{"compound": "Ba2N", "space_group": "R-3m", "system": "(10-11)-oriented surface, 10.1 Å slab", "method": "r2SCAN+D3(BJ)", "electron work function [eV]": 2.05}
{"compound": "CuAu-ordered Ga2PAs", "system": "neutral P monovacancy (VP), calculated in a cell of 32 atoms", "experimental value": "undoped Ga2PAs (alloy, F-43m): band gap = 2.0 eV (300 K)", "method": "PW91", "theoretical width of the largest electronic gap close to EF [eV]": 0.521, "theoretical HOMO-LUMO energy gap ΔEHL [eV]": 0.000}
{"compound": "TiO2", "space_group": "Pnma", "experimental value": "TiO2 (phase not stated): band gap = 3.0 eV (298 K)", "method": "HSE06", "theoretical electronic band gap [eV]": 4.49}
{"compound": "MgCdO2", "space_group": "P4/mmm", "system": "(110) surface, 9.2 Å film", "method": "GGA-PBE", "nearest-neighbor distance averaged over all atoms [Å]": 2.193, "film thickness (nucleus to nucleus) [Å]": 7.076, "shortest nearest-neighbor distance [Å]": 2.101}
{"compound": "L10 FeNi", "space_group": "P4/mmm", "system": "(110) surface, 5.2 Å film", "method": "GGA-PBEsol", "average DOS within approximately ±0.2 eV of the Fermi level [states/eV per atom]": 1.002, "spin polarization around the Fermi energy [%]": -61.29, "maximum local spin moment [μ_B]": 2.907}
{"compound": "Ba6SiGeI4", "space_group": "Fdd2", "system": "(010)-oriented surface, 3.6 Å slab", "method": "GGA-PBE", "IP [eV]": 2.59}
{"compound": "Ti6InGa", "space_group": "P-6m2", "method": "r²SCAN", "theoretical electronic band gap [eV]": 0.00}
{"compound": "Th3FePt2Pb3", "space_group": "P-6", "method": "r²SCAN", "average DOS within approximately ±0.4 eV of the Fermi level [states/eV per atom]": 0.617, "enthalpy of mixing ΔH_mix from the P-62m end members ThPtPb and ThFePb [meV atom⁻¹]": 38.47}
{"compound": "ZrTe2", "space_group": "P-3m1", "system": "2D sheet, 4 layers thick", "method": "PBE+D3(BJ)", "electron work function [eV]": 4.89}
{"compound": "LiC6", "space_group": "P6/mmm", "system": "(10-10)-oriented surface, 11.2 Å slab", "method": "GGA-PBEsol", "electron work function [eV]": 5.51}
{"compound": "Sc3Al2GaN6", "space_group": "C2/m", "method": "GGA-PBE", "longitudinal wave speed cL in a polycrystal [km/s]": 9.097, "vt (polycrystal) [km/s]": 5.255, "Debye temperature derived from elastic moduli [K]": 800.3}
{"compound": "CsTlClI", "space_group": "P4mm", "method": "GGA-PBEsol", "theoretical minimum direct band gap [eV]": 2.738}